With DFT-r2SCAN, we obtain for CaO3Pt [P6_322, hexagonal] a V/N of 13.7 Å^3/atom. Experiment gives CaO3Pt (Cmcm) a volume of 11.40 Å³/atom (diffraction). Calculations on Pt2S5Se3Te2 [P1, triclinic] with r2SCAN+rVV10 yield a V/N of 22.9 Å^3/atom. Calculations on CoMoRh2 [Pmm2, orthorhombic] with DFT-HSE06 (remark: doubtful) yield a V/N of 13.5 Å^3/atom. Calculations on Pd4RhSc5 [P4/mmm, tetragonal] with SevenNet-0 (machine-learned potential) yield a V/N of 18.0 Å^3/atom. With DFT-r2SCAN, we obtain for CrRu2 [Pnma] a V/N of 13.0 Å^3/atom. With PET-MAD-S 1.6 (machine-learned potential), we obtain for BrHK2O [P2_1/m, monoclinic] a V/N of 23.0 Å^3/atom. Calculations on Cd7SeTe7Zn [Pmm2, orthorhombic] with Stillinger-Weber (force field) yield a V/N of 32.4 Å^3/atom. With DFT-r2SCAN, we obtain for CuGa3Ir4 [I4/mmm, tetragonal] a V/N of 13.5 Å^3/atom. Calculations on Ga2NbO8P [P-4, tetragonal] with SG4 yield a V/N of 18.7 Å^3/atom. With DFT-HSE06, we obtain for Ti3VRu8Ni4 [I4/mmm] a V/N of 12.8 Å^3/atom. With DFT-PBEsol, we obtain for Ta2HfVC3 [P1] a V/N of 12.1 Å^3/atom. With r2SCAN+rVV10, we obtain for CaNiAsN [P4/nmm] a V/N of 14.6 Å^3/atom. Calculations on Sc3AsS2 [C2/m] with DFT-HSE06 yield a V/N of 18.4 Å^3/atom. With DFT-PBEsol, we obtain for Hf2NiPtSi2 [R3m, rhombohedral] a V/N of 17.1 Å^3/atom. Calculations on C6FeN6Pb2 [P-3, trigonal] with r2SCAN+rVV10 yield a V/N of 15.4 Å^3/atom. With DFT-PBEsol, we obtain for Ba2O6ReSr [I4/m, tetragonal] a V/N of 15.3 Å^3/atom. Calculations on Co5CuPt2 [Cmmm, orthorhombic] with EAM (force field) yield a V/N of 11.9 Å^3/atom. With DFT-r2SCAN, we obtain for AgInSr3 [Cmcm, orthorhombic] a V/N of 36.5 Å^3/atom. With DFT-r2SCAN, we obtain for B2Ni3Pt [Fmm2, orthorhombic] a V/N of 9.5 Å^3/atom. With rev-vdW-DF2, we obtain for AgO7Se2Ta [Cmcm, orthorhombic] a V/N of 14.0 Å^3/atom. In the lab, AgO7Se2Ta (Cmcm) shows a volume of 13.96 Å³/atom (293 K, diffraction). With DFT-PBEsol, we obtain for HgMg4S6Sn3Te2 [I4mm, tetragonal] a V/N of 23.5 Å^3/atom. Calculations on FeBiO4 [Cmmm] with DFT-HSE06 yield a V/N of 11.9 Å^3/atom. With DFT-r2SCAN, we obtain for GaV2 [Fmmm, orthorhombic] a V/N of 13.7 Å^3/atom. With PET-OMAD-S (machine-learned potential), we obtain for Hf2Zn3 [Cmcm, orthorhombic] a V/N of 16.7 Å^3/atom. With DFT-r2SCAN, we obtain for MnRuTiZr [F-43m, cubic] (remark: doubtful) a V/N of 15.7 Å^3/atom. Calculations on AuRh2Y4 [R-3m, rhombohedral] with DFT-r2SCAN yield a V/N of 23.4 Å^3/atom. With WC, we obtain for AgInSn [F-43m, cubic] a V/N of 24.6 Å^3/atom. With DFT-r2SCAN, we obtain for AgAs2CuO4 [P1, triclinic] a V/N of 16.0 Å^3/atom. With DFT-PBEsol, we obtain for AlBa4GaIr2 [Pm, monoclinic] a V/N of 35.3 Å^3/atom. Calculations on Ge5Si [P21/m] with PET-MAD-S 1.6 (machine-learned potential) yield a V/N of 22.4 Å^3/atom. With DFT-PBEsol, we obtain for CdHg2S5Zn2 [Cm, monoclinic] a V/N of 22.6 Å^3/atom. With DFT-r2SCAN, we obtain for Ag3Br5 [C2/m] a V/N of 28.1 Å^3/atom.